Simulation summary

| formula | symmetry | case | method | remark | result | experimental value |
|---|---|---|---|---|---|---|
| MgAgZnSb | F-43m | - | optB88-vdW | - | calculated band gap 0.0 eV | - |
| CsMn2P2 | I4/mmm | - | DFT-PBEsol | doubtful: the run may have ended in a false, metastable or unconverged electronic or spin state | density of states within about 0.2 eV of the Fermi energy 0.683 states/eV per atom; spin polarisation near the Fermi level -67.04 %; largest local spin magnetic moment μ_spin 1.689 Bohr magnetons | ordered moment 2.94 μB (for Mn, at 3.5 K, by neutron diffraction, on a powder) |
| HfNb4N5 | Immm | - | DFT-PBEsol | - | crystal density 9.637 g/cm³; average distance from each atom to its closest neighbor 2.180 Å; unit-cell parameter a 3.097 Å; length of lattice vector b 4.361 Å; lattice parameter c 15.83 Å; mean Hf-site bond distance (CN = 6) 2.174 Å | - |
| Ni2Cu5 | R-3m | under biaxial strain of +2.4% in the (0001) plane, other dimensions fixed | DFT (LDA) | - | density of states within about 0.2 eV of the Fermi energy 0.552 states/eV per atom; E_strain 16.75 meV atom⁻¹; mean in-plane stress σ_∥ (positive = tensile) 10.07 GPa | - |
| Sr2CaO3 | P-3m1 | +2.4% isotropic strain within the (0001) plane | DFT-PBEsol | - | minimum optical phonon frequency ω_min at the Γ point (imaginary modes negative) 95.97 cm^-1 | - |
| Fe3CoPt3Ni5 | Pmm2 | +1% isotropic strain within the (001) plane | DFT-PBEsol | - | unit-cell parameter a 3.647 Å; length of lattice vector b 3.650 Å; lattice parameter c 10.83 Å; crystal density 12.73 g/cm³; average distance from each atom to its closest neighbor 2.560 Å; minimum first-shell distance around Fe 2.560 Å | - |
| Ru5Si3 | Pbam | +2.4% [001] uniaxial strain | DFT (LDA) | - | density of states within about 0.4 eV of the Fermi energy 0.715 states/eV per atom; E_strain 7.331 meV atom⁻¹; uniaxial tensile stress (negative in compression) 7.514 GPa | - |
| LiH2AlCO5 | Imma | - | MACE-MPA-0 (machine-learned potential) | - | compression modulus 74 GPa | - |
| ordered AlP0.8As0.2 | I-4 | +2.4% [001] uniaxial strain | GFN1-xTB (tight binding) | - | E_strain 2.563 meV atom⁻¹; uniaxial tensile stress (negative in compression) 1.639 GPa | - |
| cubic Na3SbSe4 | - | -1.2% isotropic strain within the (001) plane | DFT-PBE | - | average volume per atom 27 Å^3/atom | unstrained Na3SbSe4 (I-43m): volume 26.38 Å³/atom (diffraction) |
| LaFeO3 | R-3c | - | WC | doubtful: it includes the strain energy of another functional's geometry | enthalpy of formation -2.5 eV atom⁻¹ | LaFeO3 (Pnma): formation enthalpy -1351 kJ/mol, or -2.801 eV/atom (compiled experimental thermochemistry) |
| MgCd3Zn2O6 | Cm | - | DFT-PBE | - | minimum first-shell distance around Zn 1.976 Å; longest Zn bond length in the first coordination shell 2.035 Å | - |
| Rb5PCl2 | P4/mmm | - | PET-MAD-S 1.6+D3(BJ) (machine-learned potential) | - | c11 29.19 GPa; c12 0.87 GPa; c13 2.29 GPa; c33 12.76 GPa; c44 -3.88 GPa | - |
| Cd2V2O7 | C2/m | -2.4% biaxial strain in the (001) plane | DFT-PBE | - | hole eff. mass (directional harmonic avg.) 2.112 m0; E_strain 4.661 meV atom⁻¹; mean in-plane stress σ_∥ (positive = tensile) -2.039 GPa | - |
| PdNi2 | I4/mmm | spins ferromagnetic | DFT-PBE | - | density of states within about 0.4 eV of the Fermi energy 1.497 states/eV per atom; spin polarisation near the Fermi level -63.07 %; largest local spin magnetic moment μ_spin 0.717 Bohr magnetons | - |
| CuWSe4 | P2/m | - | rev-vdW-DF2 | - | enthalpy of formation -0.1 eV atom⁻¹ | - |
| V2Mo2O11 | R-3m | -1.5% strain along the [0001] axis, no transverse cell relaxation | PBE+D3(BJ) | - | average distance from each atom to its closest neighbor 1.772 Å; minimum first-shell distance around V 1.803 Å; longest V bond length in the first coordination shell 1.925 Å | - |
| Ni2Ga3 | P-3m1 | - | DFT-PBE | - | density of states within about 0.2 eV of the Fermi energy 0.304 states/eV per atom | - |
| TaSiC2 | P3m1 | pressurized to 3 GPa | DFT-PBEsol | - | average volume per atom 12 Å^3/atom | - |
| HfSiO4 | C2 | - | DFT-PBE | - | crystal density 3.189 g/cm³; average distance from each atom to its closest neighbor 1.708 Å; unit-cell parameter a 5.855 Å; length of lattice vector b 10.14 Å; lattice parameter c 9.491 Å; lattice angle β of the conventional cell 90.00 deg | HfSiO4 (hafnon, zircon type, I41/amd): density 7 g/cm³ |
| double perovskite Sr2ZnWO6 | P21/c | -0.75% [010] uniaxial strain | optB88-vdW | doubtful | conduction-band effective mass 2.01 m0 | - |
| Ag | R-3m | - | DFT-PBEsol | - | minimum optical phonon frequency ω_min at the Γ point (imaginary modes negative) 59.97 cm^-1 | - |
| cubic WO3 | - | - | rSCAN | - | minimum optical phonon frequency ω_min at the Γ point (imaginary modes negative) -270.3 cm^-1 | - |
| Ru2IrNiSi8 | P2/m | - | PET-OMat-S (machine-learned potential) | - | isotropic shear modulus μ (Hill approximation) 44.12 GPa; VRH-averaged elastic modulus E 121.3 GPa; VRH Poisson's ratio 0.375; speed of sound (longitudinal, polycrystalline) 5.931 km s⁻¹; aggregate shear-wave velocity V_S 2.650 km s⁻¹; elastic-constant Debye temperature T_D 361.5 K | - |
| monoclinic LiYO2 | P21/c | -2.4% biaxial strain in the (001) plane | DFT-PBE | doubtful | hole eff. mass (directional harmonic avg.) 1.403 m0 | - |
| Pd3Co3GeSi2 | P-6 | - | DFT-PBE | - | crystal density 8.824 g/cm³; average distance from each atom to its closest neighbor 2.385 Å; unit-cell parameter a 6.116 Å; lattice parameter c 3.629 Å; mean Co-site bond distance (CN = 4) 2.355 Å | - |
| Au2PTe3I2 | Pm | -1% isotropic strain within the (001) plane | DFT-PBE | - | average volume per atom 30 Å^3/atom | - |
| hcp Mg | P63/mmc | -2% isotropic strain within the (0001) plane | PET-OMAD-S (machine-learned potential) | - | E_strain 4.700 meV atom⁻¹; mean in-plane stress σ_∥ (positive = tensile) -1.785 GPa | - |
| HfWO4 | P4/mmm | -0.75% [001] uniaxial strain | DFT-PBE | - | density of states within about 0.2 eV of the Fermi energy 0.651 states/eV per atom | - |
| Sr2PbZrO6 | Fm-3m | pressurized to 2.5 GPa | DFT-PBEsol | - | minimum optical phonon frequency ω_min at the Γ point (imaginary modes negative) -195.1 cm^-1 | - |
| Ba2SnTiO6 | P4/mmm | - | MACE-MPA-0 (machine-learned potential) | - | average volume per atom 14 Å^3/atom | - |
| PbO | - | free-standing 2D crystal, in-plane ε_xx = ε_yy = +0.5% | DFT-PBEsol | - | electron affinity χ 2.1 eV | - |